Simulation summary

Calculations on SrCd₃Al₂ (No. 191) (on the lattice of SrAg3Al2) with DFT-PBEsol yield a near-Fermi-level density of states (DOS, window half-width ≈ 0.2 eV) of 0.305 states/eV per atom, a Voigt–Reuss–Hill shear modulus of 42.86 GPa, a modulus of elasticity (Hill average) of 111.3 GPa, an elastic constant C11 of 138.8 GPa, an elastic constant C12 of 54.50 GPa and an elastic constant C13 of 68.32 GPa.
Calculations on TiAgGa (No. 194) with MS-B86bl yield a heat of formation of -0.25 eV/atom.
With DFT-PBEsol, we obtain for cubic double perovskite Sr₂AlNbO₆ (+0.75% biaxial strain in the (111) plane) (remark: doubtful) a harmonic mean of the directional hole effective masses of 1.143 m_0.
Calculations on BiAlF₆ (No. 148) with DFT-PBEsol (remark: doubtful) yield a harmonic mean of the directional hole effective masses of 6.794 m_0.
Calculations on Cd₃ZnTe₄ (No. 215) with DFT-PBEsol yield a CBM effective mass of 0.06 m_0.
With DFT-r2SCAN, we obtain for Cs₂PtF₆ (No. 164) a lattice parameter along the a axis of 6.229 Å, a cell length c of 4.983 Å, a volumetric mass density of 5.701 g/cm3, a mean NN distance of 2.219 Å, a shortest Pt–X distance (X in the first shell) of 1.960 Å and a largest Pt–ligand distance in the first coordination shell of 1.960 Å. As measured, it has a = 6.22, c = 5.01 Å (trigonal).
Calculations on Cs₂NaZnF₆ (No. 225) (+0.5% biaxial strain in the (111) plane) with DFT-PBEsol yield a cell volume per atom of 16.5 Å³ per atom.
Calculations on ScNbO₄ (No. 115) (on the lattice of YNbO4) with DFT-HSE06 yield a calculated lowest direct bandgap of 3.339 eV. As measured, ScNbO4 (P2/c) has an optical gap of 4.8 eV (from a fit with excitons, not a Tauc plot, at room temperature, by diffuse reflectance, on a powder).
Calculations on Zr3Ru (Pm-3n) with DFT-r2SCAN yield a volumetric mass density of 7.846 g/cm3, a mean NN distance of 2.786 Å, a lattice parameter along the a axis of 5.413 Å and an average Zr-site bond length (14 nearest neighbors) of 3.145 Å.
Calculations on Pb₂YNbO₆ (No. 12) with vdW-DF-cx (remark: doubtful: it includes the strain energy of another functional's geometry) yield a heat of formation of -2.53 eV/atom.
Calculations on HfSiC2 (Pmc21) with r²SCAN50 yield a calculated band gap Eg of 3.27 eV.
Calculations on ZnInPTe (No. 160) with DFT-PBEsol yield a harmonic mean of the directional hole effective masses of 0.142 m_0.
Calculations on Ir₂HgGa (No. 123) with DFT-r2SCAN yield a cell volume per atom of 15.6 Å³ per atom.
With DFT-HSE06, we obtain for orthorhombic YbFeO₃ (No. 62) a magnetic moment per atom of 1.20 μ_B/atom. Measurements on it find a saturation moment per atom of 0.009 μB (orthoferrite, in a saturating field, weak ferromagnetic moment of canted antiferromagnet).
With DFT-r2SCAN, we obtain for CaGeTe2 (P4/mmm) a cell volume per atom of 29.9 Å³ per atom.
With MS1, we obtain for CrFe₅Al₂ (No. 139) (+2.4% uniaxial strain along [001], other dimensions held) a magnetic moment per atom of 0.55 μ_B/atom.
With SevenNet-l3i5 (machine-learned potential), we obtain for ScPt₆Zn (No. 123) a heat of formation of -0.71 eV/atom.
With DFT-r2SCAN, we obtain for Ba₂Cu₂PAs (No. 187) a near-Fermi-level density of states (DOS, window half-width ≈ 0.2 eV) of 0.096 states/eV per atom.
Calculations on RuGaCl₆ (No. 148) with SevenNet-l3i5 (machine-learned potential) (remark: without LO-TO splitting) yield an ω_max(Γ) of 272 cm-1.
With HSE06+D3(BJ), we obtain for Ti₃S₂Se₂Te₂ (No. 156) a calculated band gap Eg of 0.00 eV.
Calculations on Ga₂AlAs₃ (No. 119) with DFT-r2SCAN yield a calculated band gap Eg of 1.37 eV.
Calculations on C₃₄H₂₄Te₂ (No. 15) with DFT (LDA) yield a CBM effective mass of 1.22 m_0.
Calculations on Ta5Mn4Ir (P4/mmm) with DFT-r2SCAN yield a heat of formation of -0.18 eV/atom.
With DFT (LDA), we obtain for TiTa2Fe3 (P4/mmm) a cell volume per atom of 13.0 Å³ per atom.